## Ca5Al2Bi6 (space group Pbam)
a learned potential, on slabs that it relaxed and DFT didn't results
area-weighted surface energy of the Wulff shape (MLIP-relaxed slabs, no DFT relaxation): 0.61 J/m^2
relative area of the predominant {hkl} family on the equilibrium crystal shape (ECS), from MLIP-optimized slabs without DFT reoptimization: 35 %
flatness of the Wulff polyhedron based on surface slabs relaxed only with a machine-learned force field: 1.349
equilibrium crystal shape (ECS) elongation from MLFF-relaxed slabs without DFT relaxation: 1.13
sphericity Ψ of the Wulff construction from slabs optimized with a machine-learned interatomic potential and not with DFT: 0.93

## Bi4Sb2S9 (space group C2/c), Br on S's site
the study of a defect (r2SCAN+rVV10, against HSE06's band edges) results
defect formation energy at mid-gap under the most favorable growth conditions: 0.02 eV

## monoclinic PdCu2Te6 (space group P21/c, monoclinic), (010) slab
r2SCAN+rVV10 results
surface energy σ: 0.39 J/m^2

## orthorhombic AlNi2Lu2 (space group Immm, orthorhombic), (001) slab, ISPIN = 1
r2SCAN+rVV10 results
electron work function: 2.63 eV

## tetragonal VTiC (space group I-42d, tetragonal), (310) slab
DFT (PBEsol) results
electron work function: 4.11 eV

## HfTiC (space group C2/m), (101) surface
DFT (r2SCAN) results
electron work function: 3.79 eV

## trigonal Na3BrCl2 (space group P-3m1, trigonal)
hybrid DFT (HSE06) results
ν of the strongest IR band at the HSE06 level: 146 cm^-1
HSE06 IIR of the most intense line: 473 km/mol per formula unit
total IR intensity per unit volume (HSE06): 5.04 km/mol per Å³
HSE06 IR intensity ratio I_max/ΣI: 65 %
highest zone-centre vibrational wavenumber from HSE06, excluding the LO shift: 224 cm^-1

## orthorhombic Gd2OS2 (space group Pnma, orthorhombic)
an estimate of Ce³⁺'s light (PBEsol ΔSCF and a learned potential's force constants) results
estimated Ce³⁺ Stokes shift: 0.33 eV
estimated spectral width of each of the two luminescence bands of trivalent cerium at room temperature: 227 meV

## tetragonal Zn15MgAg8B8O32 (space group I-4, tetragonal)
r2SCANh results
formation energy: -1.70 eV/atom

## Sc4As3Se (space group Cmmm)
DFT (PBEsol) results
shear modulus of elasticity: 61 GPa
Young modulus: 149 GPa

## orthorhombic NbTiBiO6 (space group Pna21, orthorhombic), (001) slab
DFT (r2SCAN) results
surface energy σ: 0.74 J/m^2

## orthorhombic ZnSrBaP2 (space group Cmc21, orthorhombic)
hybrid DFT (HSE06) results
computed E_gap: 1.29 eV